Formula & Space group & Method & Volume [Å³ per atom] & expt. \\
\hline
Y$_4$Pt$_2$N & P4/mmm & r²SCAN & 20.7 & - \\
La$_3$Se$_2$F$_2$ & R$\bar{3}$m & r²SCAN & 23.4 & - \\
RbHfZr$_4$O$_2$N$_4$ & P$\bar{6}$m2 & r²SCAN & 13.0 & - \\
orthorhombic calcium metatantalate & - & r²SCAN & 12.4 & volume 12.41 Å³/atom (diffraction) \\